Compound & Symmetry & System & Functional & Result & experiment \\
\hline
TbPt3Ge4 & C2/m & - & r²SCAN & mass per unit volume 11.97 g cm⁻³; total density of states (TDOS) at E$_{F}$ 0.322 per eV per atom & - \\
BaAg2PbSe4 & I222 & - & r²SCAN & calculated electronic band gap 0.00 eV & - \\
K$_{3}$Sc(O$_{2}$)$_{3}$ & #167 & - & r²SCAN & mass per unit volume 2.41 g cm⁻³; energy relative to the most stable decomposition products 215 meV/atom; cohesive energy (E$_{coh}$) 3.92 eV per atom & - \\
Ba$_{3}$Ho$_{4}$O$_{9}$ & #146 & - & r²SCAN & atomic volume 16.8 Å^3/atom & volume = 16.86 Å³/atom (diffraction) \\
cubic cesium potassium antimonide & - & compare: elements & LDA & V$_{0}$ (LDA) 36.19 Å^3/atom; energy of formation ΔE$_{f}$ (DFT-LDA) -0.496 eV per atom & - \\
lutetium oxyiodide & #129 & - & r²SCAN+rVV10 & mass per unit volume 7.81 g cm⁻³; energy relative to the most stable decomposition products -92 meV/atom; cohesive energy (E$_{coh}$) 5.92 eV per atom & - \\
Li5Mn3O8 & P1 & - & r²SCAN+U & E$_{f}$ -2.17 eV per atom & - \\
PdK$_2$I$_6$ & P4/mnc & element: I & r²SCAN+rVV10 & electric field gradient V$_{zz}$ at the I site 72.15 10²¹ V/m²; I quadrupolar asymmetry parameter η$_{Q}$ 0.06; ¹²⁷I nuclear quadrupole coupling constant 1200.2 MHz; frequency of the upper ¹²⁷I NQR line 359.8 MHz & - \\
SiIF5 & #8 & - & r²SCAN+rVV10 & magnetic moment 0.00 μB per atom & - \\
lithium niobite (LiNbO$_{2}$) & - & - & an optimally tuned hybrid (PBE-based) & optimally tuned short-range exact-exchange fraction 15.3 %; quadratic spread of the Wannier function used to tune the functional 5.12 Å² & - \\
GdCo$_{2}$S & #99 & - & r²SCAN & mass per unit volume 7.79 g cm⁻³; energy relative to the most stable decomposition products 565 meV/atom; cohesive energy (E$_{coh}$) 4.68 eV per atom; total density of states (TDOS) at E$_{F}$ 0.36 per eV per atom & - \\
SrCeN$_{2}$ & #59 & - & r²SCAN & magnetic moment 0.00 μB per atom & - \\